{"compound": "ZnHgS2", "space_group": "P-4m2", "system": "-0.75% [100] uniaxial strain", "method": "DFT-PBEsol", "c [Å]": 5.718, "D_calc [g cm⁻³]": 6.220, "mean nearest-neighbour distance [Å]": 2.382, "shortest center-to-vertex distance in the S coordination polyhedron [Å]": 2.332, "longest S–X distance (X = first-shell neighbor) [Å]": 2.531, "mean ε_trans [%]": 0.249}
{"compound": "RuIr", "space_group": "P-6m2", "system": "-1% biaxial strain in the (10-10) plane", "method": "DFT-PBEsol", "c [Å]": 4.264, "D_calc [g cm⁻³]": 18.05, "mean nearest-neighbour distance [Å]": 2.639, "shortest center-to-vertex distance in the Ir coordination polyhedron [Å]": 2.639, "longest Ir–X distance (X = first-shell neighbor) [Å]": 2.714, "strain perpendicular to the (10-10) plane [%]": 0.644}
{"compound": "Ti2NbC2N", "space_group": "I4mm", "system": "-1.5% [100] uniaxial strain", "method": "DFT-PBEsol", "c [Å]": 12.99, "D_calc [g cm⁻³]": 6.245, "mean nearest-neighbour distance [Å]": 2.115, "shortest center-to-vertex distance in the N coordination polyhedron [Å]": 2.103, "longest N–X distance (X = first-shell neighbor) [Å]": 2.220, "mean ε_trans [%]": 0.352}
{"compound": "rutile GeO2", "space_group": "P4_2/mnm", "system": "+0.8% [100] uniaxial strain", "method": "DFT-PBE", "c [Å]": 2.902, "D_calc [g cm⁻³]": 5.913, "mean nearest-neighbour distance [Å]": 1.900, "shortest center-to-vertex distance in the Ge coordination polyhedron [Å]": 1.900, "longest Ge–X distance (X = first-shell neighbor) [Å]": 1.956, "mean ε_trans [%]": -0.231, "expt.": "unstrained GeO2 (C4 (rutile) type, P42/mnm): a = 4.4, c = 2.87 Å; unstrained GeO2 (rutile, P42/mnm): density = 6.286 g/cm³ (293 K, X-ray)"}
{"compound": "defect chalcopyrite CdGa2Se4", "space_group": "I-4", "system": "(110) in-plane biaxial strain of +1.5%", "method": "DFT-r2SCAN", "c [Å]": 10.97, "D_calc [g cm⁻³]": 5.058, "mean nearest-neighbour distance [Å]": 2.461, "shortest center-to-vertex distance in the Cd coordination polyhedron [Å]": 2.663, "longest Cd–X distance (X = first-shell neighbor) [Å]": 2.677, "strain perpendicular to the (110) plane [%]": -0.979, "expt.": "unstrained CdGa2Se4 (defect chalcopyrite, I-4): density = 5.32 g/cm³; unstrained CdGa2Se4 (thiogallate type, I-4): c = 10.77 Å"}
{"compound": "PbSrF4", "space_group": "R-3m", "method": "DFT-PBEsol", "remark": "doubtful", "c [Å]": 20.17, "Pb-site bond length averaged over the 8 nearest neighbours [Å]": 2.541}
{"compound": "Ta5P6", "space_group": "P6_3/mcm", "system": "(10-10) in-plane biaxial strain of +2.25%", "method": "DFT-PBEsol", "c [Å]": 11.87, "D_calc [g cm⁻³]": 9.794, "mean nearest-neighbour distance [Å]": 2.498, "shortest center-to-vertex distance in the Ta coordination polyhedron [Å]": 2.496, "longest Ta–X distance (X = first-shell neighbor) [Å]": 2.596, "strain perpendicular to the (10-10) plane [%]": -1.468}
{"compound": "Sr2MgMoO6", "space_group": "I4/m", "system": "+1.2% uniaxial strain along [100]", "method": "DFT-PBEsol", "c [Å]": 7.919, "D_calc [g cm⁻³]": 5.311, "mean nearest-neighbour distance [Å]": 2.060, "shortest center-to-vertex distance in the Mo coordination polyhedron [Å]": 1.913, "longest Mo–X distance (X = first-shell neighbor) [Å]": 1.916, "mean ε_trans [%]": -0.282, "expt.": "unstrained Sr2MgMoO6 (I4/m): a = 5.571, c = 7.923 Å (298 K, neutron powder diffraction)"}
{"compound": "Fe3Co2Ni", "space_group": "P4/mmm", "system": "(100) in-plane biaxial strain of +1%", "method": "DFT-PBE", "c [Å]": 8.445, "D_calc [g cm⁻³]": 8.184, "mean nearest-neighbour distance [Å]": 2.468, "shortest center-to-vertex distance in the Ni coordination polyhedron [Å]": 2.476, "longest Ni–X distance (X = first-shell neighbor) [Å]": 2.912, "strain perpendicular to the (100) plane [%]": -1.548}
{"compound": "Mo4SSeTe6", "space_group": "P3m1", "system": "(10-10) in-plane biaxial strain of +3%", "method": "rev-vdW-DF2", "c [Å]": 28.27, "D_calc [g cm⁻³]": 7.010, "mean nearest-neighbour distance [Å]": 2.646, "shortest center-to-vertex distance in the Mo coordination polyhedron [Å]": 2.457, "longest Mo–X distance (X = first-shell neighbor) [Å]": 2.752, "strain perpendicular to the (10-10) plane [%]": -0.933}
{"compound": "IrRh2Al", "space_group": "P4/mmm", "method": "DFT-PBEsol", "remark": "doubtful", "c [Å]": 7.296}
{"compound": "Ba2ZrNbO6", "space_group": "P4/mmm", "system": "(100) in-plane biaxial strain of -0.8%", "method": "DFT-PBEsol", "c [Å]": 8.200, "D_calc [g cm⁻³]": 6.625, "mean nearest-neighbour distance [Å]": 2.206, "shortest center-to-vertex distance in the Zr coordination polyhedron [Å]": 2.046, "longest Zr–X distance (X = first-shell neighbor) [Å]": 2.098, "strain perpendicular to the (100) plane [%]": 0.473}
{"compound": "TaMoIn6", "space_group": "P4/mmm", "system": "(100) in-plane biaxial strain of +1.5%", "method": "DFT-PBE", "c [Å]": 9.532, "D_calc [g cm⁻³]": 9.408, "mean nearest-neighbour distance [Å]": 2.991, "shortest center-to-vertex distance in the Ta coordination polyhedron [Å]": 2.991, "longest Ta–X distance (X = first-shell neighbor) [Å]": 3.244, "strain perpendicular to the (100) plane [%]": -1.445}
{"compound": "24R-SiC", "system": "-0.75% [11-20] uniaxial strain", "method": "DFT-PBE", "c [Å]": 60.74, "D_calc [g cm⁻³]": 3.192, "mean nearest-neighbour distance [Å]": 1.889, "shortest center-to-vertex distance in the C coordination polyhedron [Å]": 1.888, "longest C–X distance (X = first-shell neighbor) [Å]": 1.902, "mean ε_trans [%]": 0.107, "expt.": "unstrained SiC (27R, R3m): a = 3.073, c = 67.86 Å; unstrained SiC (phase not stated): density = 3.17 g/cm³ (298 K, synthetic)"}
{"compound": "PbCd4S4Se", "space_group": "I-4m2", "system": "+1.5% biaxial strain in the (100) plane", "method": "DFT (LDA)", "c [Å]": 30.69, "D_calc [g cm⁻³]": 5.355, "mean nearest-neighbour distance [Å]": 2.557, "shortest center-to-vertex distance in the S coordination polyhedron [Å]": 2.516, "longest S–X distance (X = first-shell neighbor) [Å]": 2.805, "strain perpendicular to the (100) plane [%]": -1.662}
{"compound": "Mo6PtAl", "space_group": "P-4m2", "system": "+3% uniaxial strain along [100]", "method": "DFT-PBEsol", "c [Å]": 9.839, "D_calc [g cm⁻³]": 10.79, "mean nearest-neighbour distance [Å]": 2.534, "shortest center-to-vertex distance in the Pt coordination polyhedron [Å]": 2.749, "longest Pt–X distance (X = first-shell neighbor) [Å]": 2.827, "mean ε_trans [%]": -0.662}